First-principles data

Compound	Symmetry	System	Theory	Remark	Result	experimental value
ordered In₀.₅Ga₀.₅N	P3m1	-	LDA	-	computed VBM–CBM gap 0.45 eV	In0.5Ga0.5N (alloy, wurtzite, P63mc): band gap = 1.75 eV (film, 295 K, optical absorption)
Hf1 N3 Nb2	I4/mmm	-	optB88-vdW	-	V/N 11.4 Å3/atom	-
AlTaCN	P3m1	-	PET-MAD-S 1.6 (machine-learned potential)	-	E_f -0.68 eV atom⁻¹	-
boron nitride	P6̄m2	(0001) biaxial strain, ε∥ = +3%, ε⊥ = 0	LDA	-	strain energy 50.80 meV per atom; mean in-plane stress σ∥ (positive = tensile) 30.20 GPa	-
C3 Ti2 Zr1	P3̄m1	-	r2SCAN	-	mass density 5.532 g cm⁻³; mean nearest-neighbour distance 2.219 Å; cell parameter a 3.165 Å; c-axis length 7.714 Å; average Ti-site bond length (6 nearest neighbors) 2.203 Å	-
AsGaN2	P-4m2	-	LDA	-	computed VBM–CBM gap 0.00 eV	-
Ag1 Fe3	Pm3̄m	-	PW91	-	total magnetic moment per atom 1.87 μ_B/atom	-
Al2 Ir1 Ti1	I4̄m2	-	PBEsol	without LO-TO splitting	highest Γ-point phonon frequency 374 1/cm	-
antifluorite disodium telluride	-	[110] axis strained by +1.6%, remaining dimensions unchanged	HSE06@PBE	-	computed VBM–CBM gap 2.77 eV	-
LaSnPb2	P4/mmm	-	PET-OMAD-S (machine-learned potential)	-	bulk modulus B 48 GPa	-
rock-salt lanthanum monosulphide	-	biaxially strained by +2% in the (001) plane	PBE+D3(BJ)	-	V/N 25.5 Å3/atom	unstrained LaS (Fm-3m): volume = 24.24 Å³/atom (diffraction)
C	R-3m	-	LDA	-	computed VBM–CBM gap 0.00 eV	C (diamond): band gap = 5.47 eV (near room temperature)
CuAu-type In₀.₅Ga₀.₅P	-	biaxially strained by -1% in the (001) plane	PBEsol	-	cell parameter a 3.951 Å; c-axis length 5.747 Å; mass density 4.562 g cm⁻³; mean nearest-neighbour distance 2.409 Å; minimum first-shell distance around In 2.517 Å; longest In–neighbour distance in the first coordination sphere 2.517 Å	-
TiNbAl2	I-4m2	-	SevenNet-0 (machine-learned potential)	-	lowest Γ-point phonon frequency excluding acoustic modes (imaginary reported as negative) 118.4 1/cm	-
cubic barium difluoride	Fm3̄m	[110] axis strained uniaxially by +1.5%	PET-OMAD-S (machine-learned potential)	-	strain energy 0.830 meV per atom; applied uniaxial stress (σ > 0 for tension) 0.887 GPa	-
Cu1 P1 Sr1	P6₃/mmc	-	PET-OMat-S (machine-learned potential)	-	V/N 21.0 Å3/atom	-